First-principles data

PBE0 run on tetragonal ordered SrZr0.5Ti0.5O3 [P4/mmm, no. 123], P4/mmm configuration, 33% heteroatomic pairs (remark: doubtful: it includes the strain energy of another functional's geometry) finished: ΔE relative to the Fm-3m configuration = 22.88 meV/atom
PET-OMAD-S+D3(BJ) (machine-learned potential) run on CuAu-ordered Al0.5Ga0.5As, +0.5% axial strain in the [100] direction finished: volume per atom = 22 Å³/atom
PET-OMAD-S (machine-learned potential) run on rhombohedral ZrTaC2 [R-3m, no. 166] finished: volume per atom = 12 Å³/atom
PBE+U run on tetragonal Pb2MnTeO6 [I4/mmm, no. 139] finished: volume per atom = 14 Å³/atom
PBE run on cubic MgBNi3 [Pm-3m, no. 221] finished: E_f = -0.3 eV/atom
AM05 run on tetragonal HfZrCN [P4/mmm, no. 123] finished: E_f = -1.5 eV/atom
PBE run on LaMn2Ge2 [I4/mmm], spins ferromagnetic finished: density of electronic states g(E) within roughly 0.4 eV on either side of the Fermi level = 0.663 states/eV per atom, degree of spin polarisation around E_F = -23.05 %, largest on-site spin moment = 1.996 Bohr magnetons [experimental value: LaMn2Ge2 (I4/mmm): ordered moment 3 μB (for Mn, 2 K, neutron diffraction)]
MACE-MPA-0 (machine-learned potential) run on orthorhombic Ni2GaAs [Pmc21, no. 26], (001) plane strained biaxially by -1% finished: elastic strain energy = 0.988 meV/atom, mean in-plane stress σ_∥ (positive = tensile) = -1.137 GPa